{"compound": "Ta₂WSiC₄", "space_group": "P3m1, trigonal", "system": "(0001) in-plane biaxial strain of +1.5%", "method": "DFT-PBEsol", "average volume per atom [Å³ per atom]": 12.9}
{"compound": "Nb₃SnS₅Se₃", "space_group": "P3m1, trigonal", "method": "GFN1-xTB (tight binding)", "remark": "doubtful: it relaxed to a cell whose proportions differ from the given one's by over 8%", "average volume per atom [Å³ per atom]": 17.0}
{"compound": "L12 ScPd₃", "method": "rVV10", "average volume per atom [Å³ per atom]": 16.4, "lab value": "volume 15.63 Å³/atom (diffraction)"}
{"compound": "Zn6S3Se2Te", "space_group": "R3m", "method": "Stillinger-Weber (force field)", "average volume per atom [Å³ per atom]": 22.5}
{"compound": "Ba₂Ag₆In", "space_group": "P3̄m1, trigonal", "method": "hybrid DFT (HSE06)", "average volume per atom [Å³ per atom]": 25.7}
{"compound": "Rh₅PtNi₄", "space_group": "P3m1, trigonal", "system": "uniaxially strained by -1.2% along [0001]", "method": "DFT-PBEsol", "average volume per atom [Å³ per atom]": 12.6}
{"compound": "MnP-type molybdenum monoarsenide", "space_group": "Pnma, orthorhombic", "method": "SevenNet-l3i5 (machine-learned potential)", "average volume per atom [Å³ per atom]": 16.5}
{"compound": "CoNi₂CuSn₄", "space_group": "P3m1, trigonal", "method": "DFT (r2SCAN)", "average volume per atom [Å³ per atom]": 17.3}